Crystal & Symmetry & System & Functional & Remark & Result & lab value \\
\hline
CsYHgSe$_{3}$ & Cmcm & - & rVV10 & - & formation enthalpy -1.23 eV/atom & - \\
ZnAl2O4 spinel & Fd-3m & - & BLYP & - & static dielectric constant 9.8 & static permittivity 8.5 (spinel, ceramic, at microwave frequency) \\
spinel MnCr$_{2}$S$_{4}$ & - & - & vdW-DF-cx & - & lattice parameter a 9.932 Å & a = 10.11 Å (spinel) \\
monazite CePO$_{4}$ & - & - & revTPSS & - & formation enthalpy -2.96 eV/atom & formation enthalpy -1942.6 kJ/mol (monazite, 298 K) \\
NaOsO3 & Pnma & - & rVV10 & - & C$_{33}$ 246 GPa; C$_{44}$ 63.6 GPa; C$_{66}$ 69.4 GPa & - \\
orthorhombic LaRhO$_{3}$ & - & geometry: r2SCAN & r²SCANh & - & theoretical direct gap E$_{g}$^dir 1.72 eV & band gap 1.6 eV \\
LiSrBO3 & P21/c & - & BEEF-vdW & - & lattice parameter a 6.673 Å; b 6.715 Å; unit cell dimension c 7.882 Å; lattice angle β 123.60 degrees & a = 6.476, b = 6.684 Å (diffraction, on the paper's own axes) \\
CTGS (Ca$_{3}$Ga$_{3}$TaSi$_{2}$O$_{14}$) & - & - & PBEsol & - & C$_{33}$ 221 GPa; C$_{44}$ 23.1 GPa; C$_{66}$ 37.0 GPa & C33 227.3 GPa (296 K, at constant electric field), C44 41.5 GPa (impedance and pulse-echo), C66 44.2 GPa (langasite type, single crystal, 298 K, resonance-antiresonance) \\
Y5Sn3 & P63/mcm & - & HSE06, corrected for spin-orbit coupling & - & formation enthalpy -0.88 eV/atom & formation enthalpy -582.4 kJ/mol (calorimetry) \\
Cu3SbSe3 & Pnma & - & r²SCAN0 & - & volume per atom 21.0 Å^3/atom & volume 20.70 Å³/atom (diffraction) \\
LiSn$_{2}$As$_{2}$ & R$\bar{3}$m & - & PBE0 & - & lattice parameter a 3.968 Å; unit cell dimension c 26.147 Å & - \\
tolbachite (CuCl$_{2}$) & C2/m & - & LAK & in its own antiferromagnetic order & magnetic moment per atom 0.00 μ_B/atom & - \\
L12 ZrRh$_{3}$ & - & - & BLYP & - & C$_{33}$ 277 GPa; C$_{44}$ 114 GPa; C$_{66}$ 114 GPa & - \\
YLF (LiYF$_{4}$) & - & - & LAK & without LO-TO splitting & highest Γ-point phonon frequency 500 cm-1 & highest zone-centre phonon 447 cm⁻¹ (Raman) \\
Ba2B6O9(OH)4 & P21 & - & BEEF-vdW & - & theoretical VBM–CBM gap 5.44 eV & - \\
wolframite-type manganese tungstate & - & - & HSE06 & - & Mn spin moment 4.20 Bohr magnetons & ordered moment 4.6 μB (for Mn, at a low temperature, by neutron powder diffraction, on a polycrystal) \\
V$_{2}$GeC MAX phase & - & - & rev-vdW-DF2 & - & lattice parameter a 2.996 Å; unit cell dimension c 12.103 Å & a = 3, c = 12.25 Å (MAX phase) \\
CePt & Cmcm & - & revTPSS & - & lattice parameter a 3.783 Å; b 10.943 Å; unit cell dimension c 4.403 Å & a = 3.884, b = 10.845, c = 4.516 Å (diffraction, on the paper's own axes) \\
Tl$_{2}$CdSnSe$_{4}$ & I$\bar{4}$2m & using the r2SCAN-rVV10 relaxed structure & DD-RSH-CAM with spin-orbit coupling & - & theoretical direct gap E$_{g}$^dir 1.01 eV & band gap 1.39 eV (optical) \\
Mn$_{2}$Mo$_{3}$O$_{8}$ & P6$_{3}$mc & - & PBEsol & - & formation enthalpy -1.84 eV/atom & - \\
Rh$_{2}$Si & Pnma & - & MACE-MPA-0 (a learned potential that was trained on PBE), at its own relaxed structure and not DFT's & - & formation enthalpy -0.74 eV/atom & - \\
LiYbW$_{2}$O$_{8}$ & P2/c & - & PBEsol & - & lattice parameter a 4.953 Å; b 5.860 Å; unit cell dimension c 10.835 Å; lattice angle β 114.60 degrees & - \\
Ca2Fe2O5 & Pnma & - & AM05 & - & volume per atom 12.1 Å^3/atom & volume 12.40 Å³/atom (diffraction) \\
tiemannite (HgSe) & - & - & HSE06 & - & volume per atom 29.5 Å^3/atom & volume 28.07 Å³/atom (diffraction) \\
MnNi & P4/mmm & - & rVV10 & - & lattice parameter a 2.550 Å; unit cell dimension c 3.609 Å & a = 2.61, c = 3.49 Å (diffraction) \\
cotunnite-type SnCl2 & Pnma & - & HSE06, corrected for spin-orbit coupling & - & theoretical direct gap E$_{g}$^dir 4.00 eV & band gap 3.9 eV (300 K, diffuse reflectance) \\
alpha-NaSbS$_{2}$ & - & - & r²SCANh & - & theoretical direct gap E$_{g}$^dir 1.72 eV & NaSbS2 (alloy, Fm-3m): smallest direct gap 2.0 eV (film, optical absorption) \\
MgAl2O4 spinel & Fd-3m & - & vdW-DF-cx & - & K$_{0}$ 187 GPa & bulk modulus 194 GPa (300 K) \\
CeSn$_{3}$ & Pm$\bar{3}$m & - & r2SCAN & in its own antiferromagnetic order & magnetic moment per atom 0.00 μ_B/atom & - \\
YB$_{4}$ & P4/mbm & - & revPBE+D3 & - & formation enthalpy -0.66 eV/atom & formation enthalpy -261.7 kJ/mol (UB4 type, 298 K, reaction calorimetry with Pt) \\
ZnTa$_{2}$O$_{6}$ & P4$_{2}$/mnm & - & r²SCAN+rVV10 & - & static dielectric constant 37.4 & ZnTa2O6 (Pbcn): static permittivity 38 (ceramic, at microwave frequency) \\
tetragonal BaTiO3 & P4mm & - & revPBE & - & formation enthalpy -2.93 eV/atom & formation enthalpy -1659.8 kJ/mol (298 K) \\